First-principles data

Formula & Space group & System & Functional & Remark & Result & observed \\
\hline
NbRu2Mo5 & I4/mmm & - & PET-OMAD-S (machine-learned potential) & - & Hill shear modulus 75.47 GPa; E$_{Hill}$ 206.3 GPa; stiffness matrix element C11 346.0 GPa; stiffness matrix element C12 217.0 GPa; stiffness matrix element C13 213.9 GPa; stiffness matrix element C33 345.8 GPa & - \\
SnO2 & Pbca & - & HSE06 & - & calculated E$_{g}$^dir 3.110 eV & SnO2 (P42/mnm): band gap = 3.5 eV (approximate) \\
cubic intermetallic TaRuFe$_{4}$ & F$\bar{4}$3m, cubic & - & MACE-MPA-0 (machine-learned potential) & - & Hill shear modulus 78.87 GPa; E$_{Hill}$ 203.5 GPa; stiffness matrix element C11 257.1 GPa; stiffness matrix element C12 113.7 GPa; stiffness matrix element C44 84.01 GPa; isotropic Poisson ratio (VRH) 0.290 & - \\
ZrSn3O8 & I-42m & - & HSE06 & doubtful: it includes the strain energy of another functional's geometry & mixing enthalpy with respect to P42/nmc ZrO$_{2}$ and P42/nmc SnO$_{2}$ -7.724 meV/atom & - \\
monoclinic barium iridium oxide Ba$_{3}$IrO$_{6}$ & C2/m, monoclinic & - & HSE06 & not the ground state & formation energy -2.01 eV atom⁻¹ & - \\
tetragonal intermetallic PtAgCu$_{2}$ & P4mm, tetragonal & - & PBEsol & - & θ$_{D}$^el 274.0 K & - \\
rhombohedral YInSSe & R3m, rhombohedral & - & optB88-vdW & - & effective mass of electrons 0.56 m_e & - \\
Sc2HfN & Immm & -2.4% biaxial strain in the (001) plane & HSE06 & - & calculated band gap 0.00 eV & - \\
Mg3BN3 & P4/mmm & at 4 GPa & r2SCAN & - & cell volume per atom 10.3 Å^3/atom & Mg3BN3 (P63/mmc) at ambient pressure: volume = 12.46 Å³/atom (diffraction) \\
orthorhombic molybdenum zirconium nitride MoZr$_{2}$N & Immm, orthorhombic & - & r2SCAN & - & lowest ω$_{opt}$(Γ) (< 0 if imaginary) 138.3 1/cm & - \\
hexagonal HfBC & P6$_{3}$/mmc, hexagonal & - & PBEsol & - & lowest ω$_{opt}$(Γ) (< 0 if imaginary) 76.16 1/cm; ab-plane electron-phonon resistivity at room temperature 21.13 uOhm cm; c-axis electron-phonon resistivity at room temperature 19.79 uOhm cm; EPC constant λ 1.114; electron mean free path λ (300 K) 3.834 nm & - \\
SrAl2Zn2Ga2 & R-3m & - & r2SCAN & - & average DOS within approximately ±0.2 eV of the Fermi level 0.306 states/eV per atom & - \\
zinc-blende AlN & - & -0.5% uniaxial deformation along [111] & PBEsol & - & cell volume per atom 10.5 Å^3/atom & unstrained AlN (P63mc): volume = 10.43 Å³/atom (diffraction) \\
CoCuSn2 & P-3m1 & - & PET-OMat-S (machine-learned potential) & - & Hill shear modulus 35.19 GPa; E$_{Hill}$ 94.06 GPa; stiffness matrix element C11 135.0 GPa; stiffness matrix element C12 89.18 GPa; stiffness matrix element C13 64.55 GPa; stiffness matrix element C33 155.7 GPa & - \\
monoclinic scandium indium aluminum oxide ScIn$_{2}$AlO$_{6}$ & C2/m, monoclinic & - & r2SCAN & - & hole effective mass (harmonic mean over directions) 1.391 m_e & - \\
trigonal Ni$_2$DyO$_6$ & P$\bar{3}$1m & - & PBEsol+SOC & - & max. atomic spin moment m$_{s}$ 4.915 μB; max. abs. orbital moment on a single atom 2.161 μB & - \\